We ran rev-vdW-DF2 on B-type samarium sesquioxide and found that its cell volume per atom is 15.0 A^3/atom. Experiment gives Sm2O3 (C2/m) a volume of 14.97 Å³/atom (diffraction).
When Na2SO3 (disodium sulfite) (P-3, No. 147) is calculated with vdW-DF2, the cell volume per atom is 13.7 A^3/atom. In the lab, Na2SO3 (P-3) shows a volume of 13.10 Å³/atom (diffraction).
When cubic diamond (carbon) is calculated with PBE+D3, the cell volume per atom is 5.6 A^3/atom. When it is measured, the volume is 5.67 Å³/atom (323 K, diffraction).
When defect chalcopyrite HgIn2Te4 (I-4) is calculated with GGA-PBEsol, the cell volume per atom is 34.4 A^3/atom. Experimentally, it has a volume of 33.81 Å³/atom (diffraction).